DFT results

## Li4MnVAs3O12 (P1, triclinic)
GGA-PBEsol results
remark: without LO-TO splitting
top optical phonon: 868 cm⁻¹

## BaIrRhP2 (I-4m2, tetragonal)
r²SCAN results
remark: without LO-TO splitting
top optical phonon: 417 cm⁻¹

## Cs2InBiI6 (R3)
PET-MAD-S 1.6 (machine-learned potential) results
remark: doubtful; without LO-TO splitting
top optical phonon: 114 cm⁻¹

## AgAuSiSSe2 (P2_1, monoclinic)
PET-MAD-S 1.6+D3(BJ) (machine-learned potential) results
remark: doubtful: it relaxed to a cell whose proportions differ from the given one's by over 8%; without LO-TO splitting
top optical phonon: 513 cm⁻¹

## C24H20O4 (P2_1/c, monoclinic), at 4 gigapascals
r2SCAN+D3(BJ) results
remark: without LO-TO splitting
top optical phonon: 3277 cm⁻¹

## CoSnTe (P2_1/c, monoclinic)
SevenNet-l3i5 (machine-learned potential) results
remark: without LO-TO splitting
top optical phonon: 221 cm⁻¹

## NbNi8 (I4/mmm, tetragonal)
SevenNet-l3i5 (machine-learned potential) results
remark: without LO-TO splitting
top optical phonon: 260 cm⁻¹

## Hf3TiNi6 (Amm2, orthorhombic)
PET-OMat-S (machine-learned potential) results
remark: without LO-TO splitting
top optical phonon: 239 cm⁻¹

## HfZr2VS8 (C222)
MACE-MPA-0 (machine-learned potential) results
remark: without LO-TO splitting
top optical phonon: 382 cm⁻¹

## PbSbNO2 (P4/mmm)
CHGNet 0.3.0 (machine-learned potential) results
remark: without LO-TO splitting
top optical phonon: 555 cm⁻¹

## Mg2Ga2O2Se3 (P-3m1, trigonal)
SevenNet-l3i5+D3(BJ) (machine-learned potential) results
remark: without LO-TO splitting
top optical phonon: 650 cm⁻¹

## RhTi4Al5 (P4/mmm)
GGA-PBEsol results
remark: without LO-TO splitting
top optical phonon: 360 cm⁻¹

## ScPt2Ga (Cmcm)
MACE-MPA-0 (machine-learned potential) results
remark: without LO-TO splitting
top optical phonon: 246 cm⁻¹

## beta-InSe
HSE06+D3 results
remark: without LO-TO splitting
top optical phonon: 230 cm⁻¹
experiment: highest zone-centre phonon = 227 cm⁻¹ (micro-Raman at room temperature)

## CH6F6N3Bi (R-3m, rhombohedral)
rVV10 results
remark: without LO-TO splitting
top optical phonon: 3539 cm⁻¹

## LaGaAsBi (C222_1, orthorhombic)
PET-MAD-S 1.6 (machine-learned potential) results
remark: without LO-TO splitting
top optical phonon: 192 cm⁻¹

## Ba2GaO4 (I4/mmm, tetragonal)
HSE results
remark: without LO-TO splitting
top optical phonon: 482 cm⁻¹

## CsUO3Br (P2_1/m, monoclinic), +3% uniaxial deformation along [010], cell otherwise fixed
GGA-PBEsol results
remark: without LO-TO splitting
top optical phonon: 822 cm⁻¹

## SrRhO3 (P6_3/mmc, hexagonal)
HSE results
remark: without LO-TO splitting
top optical phonon: 684 cm⁻¹

## PdNiCuSn (Pmmm), +1.2% shear strain between [001] and [010]
HSE results
remark: without LO-TO splitting
top optical phonon: 224 cm⁻¹

## AsSeF (P6_3mc, hexagonal)
PET-MAD-S 1.6 (machine-learned potential) results
remark: without LO-TO splitting
top optical phonon: 315 cm⁻¹

## FeNi4 (I4/m, tetragonal)
MACE-MPA-0 (machine-learned potential) results
remark: without LO-TO splitting
top optical phonon: 243 cm⁻¹

## SrRhAs (P2_13, cubic)
SevenNet-0 (machine-learned potential) results
remark: without LO-TO splitting
top optical phonon: 243 cm⁻¹

## ScWCo (Imma, orthorhombic)
MACE-MPA-0 (machine-learned potential) results
remark: without LO-TO splitting
top optical phonon: 216 cm⁻¹